Benchmark for C16H11OCl (P1)

### Volume
| source | value | notes |
|---|---|---|
| lab | 10.22 Å³/atom | 100 K, diffraction |
| PET-OMat-S+D3(BJ) (machine-learned potential) | 9.936 Å³/atom | calculated |
| SevenNet-l3i5+D3(BJ) (machine-learned potential) | 9.776 Å³/atom | calculated |
| rVV10 | 9.903 Å³/atom | calculated |
| r²SCAN+rVV10+SOC | 9.817 Å³/atom | calculated |
| r²SCAN+rVV10 | 9.82 Å³/atom | calculated |
| PET-MAD-S 1.6+D3(BJ) (machine-learned potential) | 10.11 Å³/atom | calculated |
| r²SCAN+D3(BJ) | 9.911 Å³/atom | calculated |
| PET-OMAD-S+D3(BJ) (machine-learned potential) | 9.624 Å³/atom | calculated |
| HSE06+D3 | 10.29 Å³/atom | calculated |
| r²SCAN+D3(BJ)-ATM | 10.04 Å³/atom | calculated |